Calculated properties

| crystal | symmetry | system | experiment | method | remark | result |
|---|---|---|---|---|---|---|
| trigonal RbMgCrCl6 | P312, No. 149 | - | - | PET-OMat-S (machine-learned potential) | - | cell volume per atom 29.1 Å^3/atom |
| triclinic MgCd2Zn2O5 | P1, No. 1 | - | - | GAM | - | CBM effective mass 0.18 mₑ |
| orthorhombic Ag2PbSSe2 | Cmc21, No. 36 | - | - | GGA-PBEsol | - | cell volume per atom 26.8 Å^3/atom |
| monoclinic MnS6F2 | C2/m, No. 12 | (010) in-plane biaxial strain of -2.4% | - | OFR2 | - | total magnetic moment per atom 0.56 μB per atom |
| orthorhombic Y2Fe2In | Cmmm, No. 65 | (010) in-plane biaxial strain of -1.6% | - | GGA-PBEsol | - | mean density of states in a window of roughly ±0.2 eV centred on EF 0.976 states/eV per atom; E(ε) − E(0) 5.087 meV atom⁻¹; average in-plane stress (σxx + σyy)/2 (tensile > 0) -2.502 GPa |
| Ni5Pd | P4/mmm | - | - | r²SCAN | - | S-wave velocity of the polycrystalline material 3.089 km/s; Debye temperature (elastic) 457.6 K |
| monoclinic Sn2Si4GeC | Pm, No. 6 | at p = 6 GPa | - | HSE | - | mean density of states in a window of roughly ±0.2 eV centred on EF 0.039 states/eV per atom |
| trigonal W2MoO6 | P-31m, No. 162 | - | - | revTPSS | doubtful: it includes the strain energy of another functional's geometry | ΔHf -1.69 eV per atom |
| trigonal CaGeSeO6 | P312, No. 149 | - | - | GGA-PBEsol | - | low-frequency dielectric constant 10.4 |
| Sr4PBiS | I4mm | at 1 GPa | - | GGA-PBEsol | - | hole eff. mass (directional harmonic avg.) 0.425 mₑ |
| In2VF6 | C2/m | - | - | PBEsol+U | - | highest spin moment of any atom 1.079 Bohr magnetons |
| hexagonal Mg2Lu2O5 | P63/mmc, No. 194 | - | - | PBEsol+D3 | - | CBM effective mass 0.37 mₑ |
| orthorhombic Cs2Li2ZrSe4 | C222, No. 21 | - | - | HSE | - | unit cell dimension a 6.396 angstrom; b-axis length 14.40 angstrom; cell length c 6.376 angstrom; mass per unit volume 3.884 g/cc; average nearest-neighbor distance 2.830 angstrom |
| trigonal RbMgCrBr6 | P312, No. 149 | - | - | r²SCAN | - | hole eff. mass (directional harmonic avg.) 3.528 mₑ; highest spin moment of any atom 3.040 Bohr magnetons |
| Pt2NiAl4 | R-3m | - | - | HSE | - | mean density of states in a window of roughly ±0.2 eV centred on EF 0.313 states/eV per atom |
| cubic Cu7In | Fm-3m, No. 225 | - | - | GGA-PBEsol | without LO-TO splitting | top zone-centre optical mode 264 cm-1 |
| tetragonal Cs2KSnOF5 | I4mm, No. 107 | - | - | HSE | - | calculated electronic band gap 4.71 eV |
| rhombohedral Nb2Mo5 | R-3m, No. 166 | - | - | AM05 | - | cell volume per atom 15.8 Å^3/atom |
| orthorhombic V2MoO8 | Cmm2, No. 35 | biaxially strained by +2% in the (010) plane, cell otherwise fixed | - | evGW0@PBEsol | - | calculated electronic band gap 2.54 eV |
| L12 FePd3 | - | at p = 2.5 GPa | FePd3 (Pm-3m) at ambient pressure: band gap 0 eV (a metal, no gap) | GGA-PBEsol | - | calculated electronic band gap 0.00 eV |
| In2GaScN4 | Amm2 | - | - | HSE | - | calculated smallest direct gap 1.807 eV |
| VRe | R-3m | - | - | GGA-PBEsol | - | ΔHf 0.05 eV per atom |
| monoclinic KAgHgS2 | C2/m, No. 12 | (010) in-plane biaxial strain of +3% | - | HLE16 | - | calculated smallest direct gap 1.495 eV |
| tetragonal C4H8I4Sn | P-421c, No. 114 | at p = 4.5 GPa | C4H8I4Sn (P-421c) at ambient pressure: volume 19.25 Å³/atom (298 K, diffraction) | HSE06+D3(BJ) | - | cell volume per atom 14.8 Å^3/atom |
| orthorhombic NbMoCu3Al3 | Pmm2, No. 25 | +2.4% strain applied along the [001] axis | - | DFT-LDA | - | mean density of states in a window of roughly ±0.2 eV centred on EF 0.591 states/eV per atom |
| monoclinic LaC2 | C2/c, No. 15 | - | LaC2 (phase not stated): band gap 0 eV (a metal, no gap) | HSE12s | - | calculated electronic band gap 0.00 eV |
| CO2 | R-3m | at 0.5 GPa | - | DD-PBE0 | - | calculated electronic band gap 11.89 eV |
| tetragonal Sr2HFBr2 | P-4m2, No. 115 | - | - | r²SCANh | - | calculated electronic band gap 5.34 eV |
| hexagonal CoWAs2 | P63/mmc, No. 194 | - | - | r²SCAN | - | mass per unit volume 10.99 g/cc; average nearest-neighbor distance 2.409 angstrom; unit cell dimension a 3.438 angstrom; cell length c 11.59 angstrom; mean distance d_avg of the 6 nearest atoms from the As site 2.462 angstrom |
| CaLaSn4 | F-43m | - | - | r²SCAN | - | mass per unit volume 6.309 g/cc; average nearest-neighbor distance 3.298 angstrom; unit cell dimension a 8.829 angstrom; mean distance d_avg of the 6 nearest atoms from the Sn site 3.122 angstrom |
| trigonal Pb3Sn3S2Se4 | P-3m1, No. 164 | - | - | optB88-vdW | doubtful: it includes the strain energy of another functional's geometry | ΔHf -0.56 eV per atom |
| orthorhombic MnFe2Pd2Ni7 | Pmm2, No. 25 | (001) in-plane biaxial strain of -1.5% | - | MACE-MPA-0 (machine-learned potential) | - | E(ε) − E(0) 4.608 meV atom⁻¹; average in-plane stress (σxx + σyy)/2 (tensile > 0) -4.242 GPa |